DFT results

SrZr3C2N2 (R-3m, no. 166) / r2SCAN / volume: 13.8 Å³ per atom
cesium scandium selenide CsSc6Se8 (P2/m, no. 10) / r2SCAN / volume: 26.4 Å³ per atom
Pd-Cd compound Pd5Cd (C2/m, no. 12) / r2SCAN / volume: 15.6 Å³ per atom
strontium gallium oxide SrGa4O7 (P6_3/m, no. 176) / r2SCAN / volume: 12.4 Å³ per atom [observed: SrGa4O7 (C2/c): volume = 14.11 Å³/atom (diffraction)]
iridium aluminum silicide IrAlSi (Pbca, no. 61) / r2SCAN / volume: 14.9 Å³ per atom
YPd2P2 (I4/mmm) / r2SCAN / volume: 16.4 Å³ per atom
Li13Zn11N12 (P3m1) / r2SCAN / volume: 9.5 Å³ per atom
ordered CdSe0.25S0.75 (Pmn2_1, no. 31) / r2SCAN / volume: 26.2 Å³ per atom
Pb15NiS32 (I4) / HSEsol / volume: 22.9 Å³ per atom
LiLaLuBiO6 (P2_1, no. 4) / r2SCAN / volume: 13.2 Å³ per atom
scandium platinum arsenide Sc4Pt7As6 (Im-3m, no. 229) / r2SCAN / volume: 17.1 Å³ per atom
Ta-W-Sn-Bi compound Ta3W13SnBi (I4mm, no. 107) / r2SCAN / volume: 17.6 Å³ per atom
Ca-Pt-Ga compound Ca6PtGa2 (P-62m, no. 189) / r2SCAN / volume: 28.6 Å³ per atom
lithium strontium antimonide LiSrSb (Pnma, no. 62) / r2SCAN / volume: 27.5 Å³ per atom [observed: volume = 27.29 Å³/atom (diffraction)]
barium zirconium oxide Ba4ZrO6 (R-3c, no. 167) / r²SCAN0 / volume: 18.2 Å³ per atom
potassium hafnium nitride KHf3N4 (R3m, no. 160) / r2SCAN / volume: 13.5 Å³ per atom
Ag2CuAsO4 (P1, no. 1) / r²SCAN+rVV10 / volume: 13.2 Å³ per atom
PuOTe (P4/nmm, no. 129) / r2SCAN / volume: 20.4 Å³ per atom
platinum telluride Pt7Te (I4/mmm, no. 139) / r²SCAN+rVV10 / volume: 17.3 Å³ per atom
strontium neodymium gallium oxide SrNdGaO4 (Pna2_1, no. 33) / rev-vdW-DF2 / volume: 13.3 Å³ per atom
molybdenum osmium aluminum silicide MoOsAlSi2 (I4mm, no. 107) / r2SCAN / volume: 13.5 Å³ per atom
cesium silver tantalum telluride Cs2AgTaTe4 (Fddd, no. 70) / r²SCAN+rVV10 / volume: 40.3 Å³ per atom
Ni4Si7P (P-43m, no. 215) / r2SCAN / volume: 13.1 Å³ per atom
niobium oxide Nb6O (Fddd, no. 70) / PBEsol / volume: 16.0 Å³ per atom
niobium bismuth telluride Nb6BiTe (P4/nmm, no. 129) / r2SCAN / volume: 21.4 Å³ per atom
HgZn3Si4As8 (P222_1, no. 17) / r2SCAN / volume: 22.1 Å³ per atom
zinc nickel vanadium oxide Zn5Ni24VO30 (C2/m, no. 12) / r²SCAN+U / volume: 9.3 Å³ per atom
Ag15Cd8ZnAlGe7Se32 (P1, no. 1) / HSEsol / volume: 25.6 Å³ per atom
yttrium ruthenium oxide Y2RuO6 (P2_1/c, no. 14) / r2SCAN / volume: 12.8 Å³ per atom
Sr2ZrGeO6 (I4/m, no. 87) / PBE0 / volume: 12.3 Å³ per atom
tantalum pentoxide (Ta2O5) (P6/mmm, no. 191) / r2SCAN / volume: 20.7 Å³ per atom [observed: Ta2O5 (Pmmm): volume = 12.73 Å³/atom (diffraction)]
BeAlGe2AsTe (P3m1, no. 156) / r²SCAN+rVV10 / volume: 22.7 Å³ per atom